Calculated properties

When B2 MgSc (Pm-3m) is calculated with GGA-PBEsol, the volume is 22.6 Å³ per atom. We ran PBE+U on CdVCrO₄ (No. 63) and found that its volume is 13.5 Å³ per atom. We ran CHGNet 0.3.0+D3(BJ) (machine-learned potential) on HfGeTi₂O₈ (No. 3) (+1.2% biaxial strain in the (001) plane) and found that its volume is 12.0 Å³ per atom. In experiments on unstrained AlRu (Pm-3m), the bulk modulus is 208 GPa (polycrystal, experimental column of Table 8). When B2 AlRu (No. 221) (on the lattice of TiRu) is calculated with GGA-PBE, the bulk modulus is 143 GPa. We ran TPSS on V₂Se₈I (No. 97) (remark: doubtful: it includes the strain energy of another functional's geometry) and found that its energy of formation is -0.47 eV per atom. We ran PW91 on a 2D sheet of WMoTe₄ (-0.8% biaxial strain in its plane) and found that its mean electron mass is 0.47 electron masses. We ran GGA-PBE on Li₈CoO₆ (No. 185) (+2% uniaxial strain along [0001], other dimensions held) and found that its mean distance to the nearest neighbour is 1.909 Å, its shortest distance from O to its first shell of neighbours is 1.749 Å and its longest distance from O to its first shell of neighbours is 2.151 Å. When SnSi₄Ge₅ (No. 119) (-2.4% biaxial strain in the (001) plane) is calculated with GGA-PBE, the energy relative to the unstrained cell is 11.26 meV/atom and the mean in-plane stress, positive in tension is -3.334 GPa. We ran MACE-MPA-0+D3(BJ) (machine-learned potential) on HfZr₂TiO₈ (No. 38) and found that its volume is 11.1 Å³ per atom. Experiment gives unstrained PdSe (B34, P42/m) a = 6.73, c = 6.91 Å. Experiment gives unstrained PdSe (P42/m) a density of 7.8 g/cm³. We ran GGA-PBEsol on palladium(II) selenide (No. 84) (-3.6% uniaxial strain along [110]) and found that its lattice constant c is 6.983 Å, its density is 7.966 g/cm³, its mean distance to the nearest neighbour is 2.429 Å, its shortest distance from Se to its first shell of neighbours is 2.412 Å, its longest distance from Se to its first shell of neighbours is 2.450 Å and its mean transverse strain is 1.420 %. When Hg₄Se₃Te (No. 156) is calculated with GGA-PBE, the energy of formation is -0.22 eV per atom. We ran HSE06 on BiSb₃SeTe₅ (No. 8) (-4.5% biaxial strain in the (100) plane, other dimensions held) and found that its computed band gap is 0.00 eV.